According to DFT (PBEsol), SnSi3Ge4 (space group Cc) (remark: doubtful: it includes the strain energy of another functional's geometry) has a formation energy of 0.07 eV/atom.
At the MEAM (force field) level, hcp Ir (space group P63/mmc) (at 15 GPa) shows a lowest optical phonon at the zone centre (negative if imaginary) of 151.3 cm⁻¹.
At the HSE06 hybrid DFT level, a freestanding sheet of FeI2 (remark: doubtful: this k-mesh is coarse for a metal) shows a work function of 5.03 eV.
At the r²SCAN+D3(BJ)-ATM level, Na3AuI4 (space group R-3m) shows a calculated band gap of 1.86 eV.
At the r2SCAN meta-GGA level, ZnSnN2 (space group R-3m) (keeping the ZnGeN2 lattice) (remark: doubtful) shows a hole mass (harmonic mean over directions) of 0.453 m_e.
At the r2SCAN meta-GGA level, Be (space group P63/mmc) shows a bulk modulus of 125 GPa. Experiment gives Be (P63/mmc) a bulk modulus of 115 GPa (hcp, powder, 300 K, X-ray diffraction under compression).
At the PBE+D3(BJ) level, Al2NP (space group P-6m2) shows a lowest optical phonon at the zone centre (negative if imaginary) of -309.1 cm⁻¹.
According to PBE+D3(BJ), HgMg2S2Se (space group P3m1) (remark: doubtful: it includes the strain energy of another functional's geometry) has a formation energy of -0.97 eV/atom.
At the DFT (PBE) level, Zn2Sn2P3As (space group C2) shows a hole mass (harmonic mean over directions) of 0.111 m_e.
According to DFT (PBEsol), a freestanding sheet of In2Ga2SSe3 (remark: doubtful) has an ionization energy of 6.22 eV.
At the rigid-ion Morse (force field) level, MgZnO2 (space group R-3m) shows a lowest optical phonon at the zone centre (negative if imaginary) of 123.3 cm⁻¹.
According to PW91, corundum-type In2O3 has a calculated band gap of 0.72 eV. As measured, it has an optical gap of 3.7 eV (corundum (α)).
According to SevenNet-0 (machine-learned potential), IrNi3Si2 (space group P-3m1) has a formation energy of -0.54 eV/atom.
At the WC level, Ag3Cu3Sn2 (space group Pm) shows a density of states within about 0.2 eV of the Fermi level of 0.289 states/eV per atom.
At the DFT-LDA level, nickeline (NiAs) (space group P63/mmc) shows a volume of 13.5 Å³/atom. Experimentally, it has a volume of 14.07 Å³/atom (diffraction).
According to r2SCAN meta-GGA, anti-NiAs-type NbN (P63/mmc before relaxation) has a density of states within about 0.2 eV of the Fermi level of 0.177 states/eV per atom, a mean Fermi velocity of 4.524 10⁵ m/s, a shear modulus (Hill average) of 216.9 GPa, a Young's modulus (Hill average) of 534.8 GPa, an elastic constant C11 of 626.1 GPa and an elastic constant C12 of 215.0 GPa. As measured, NbN (hexagonal epsilon, P63/mmc) has a shear modulus of 201 GPa (ceramic, 300 K, ultrasonic measurements) and a Young's modulus of 510 GPa (ceramic, 300 K, ultrasonic measurements).
At the DFT (PBEsol) level, DyNbO4 (space group I41/amd) shows a volume of 14.4 Å³/atom.
At the DFT (PBEsol) level, Mg3PAs (space group Cmme) shows a formation energy of -0.46 eV/atom.
At the DFT (PBEsol) level, W4VN5 (space group I4/m) shows a density of states within about 0.2 eV of the Fermi level of 0.542 states/eV per atom, a spin polarisation near the Fermi level of 54.57 % and a largest spin moment on one atom of 1.733 μB.
At the HSE06@PBE level, HfZr3Se8 (space group I-42m) shows a calculated band gap of 1.54 eV.
At the DFT (PBEsol) level, Fe2CoNi (space group P4/mmm) (remark: doubtful: the cell is unstable against strain in DFT) shows an elastic constant C11 of 211.4 GPa, an elastic constant C12 of 240.2 GPa, an elastic constant C13 of 189.5 GPa, an elastic constant C33 of 255.9 GPa and an elastic constant C44 of 119.0 GPa.
At the PET-MAD-S 1.6 (machine-learned potential) level, C7Si (space group P3m1) shows a formation energy of 0.34 eV/atom.
At the DFT (PBE) level, MnS (space group P63/mmc) (uniaxially strained by -3.6% along [0001], zero transverse strain) (remark: doubtful) shows a density of states within about 0.2 eV of the Fermi level of 0.118 states/eV per atom.
At the AM05 level, L12 Cu3Au (space group Pm-3m) shows a bulk modulus of 172 GPa. Experimentally, it has a bulk modulus of 152 GPa.
At the r²SCANh level, CdHg2STe2 (space group P3m1) (remark: doubtful: the run may have ended in a false, metastable or unconverged electronic or spin state) shows a calculated band gap of 0.25 eV.
At the DFT (PBEsol) level, Rb2AgInF6 (space group Fm-3m) shows a mean electron effective mass of 0.45 m_e.
According to DFT (PBE), AgO (space group P42/mmc) ((001)-plane biaxial strain: +1.5%) has a volume of 15.4 Å³/atom. In experiments on unstrained AgO (C2/c), the volume is 13.31 Å³/atom (diffraction).
According to SevenNet-l3i5+D3(BJ) (machine-learned potential), WS2 (space group P63/mmc) has a volume of 17.5 Å³/atom. Experimentally, WS2 (P63/mmc) has a volume of 17.68 Å³/atom (diffraction).
At the revPBE level, Gd3AlC (space group Pm-3m) ((001)-plane biaxial strain: +0.5%) shows a net magnetic moment of 4.27 μB/atom.
At the MACE-MPA-0+D3(BJ) (machine-learned potential) level, Tl2Ga2Se3Te (space group P3m1) shows a formation energy of -0.31 eV/atom.
At the MACE-MPA-0 (machine-learned potential) level, ScAl2InO6 (space group R3) shows a bulk modulus of 170 GPa.
According to DFT (PBEsol), WTiO4 (space group Cmmm) ((010)-plane biaxial strain: +1%) has a density of states within about 0.2 eV of the Fermi level of 0.609 states/eV per atom, an energy relative to the unstrained cell of 4.241 meV/atom and a mean in-plane stress, positive in tension of 6.131 GPa.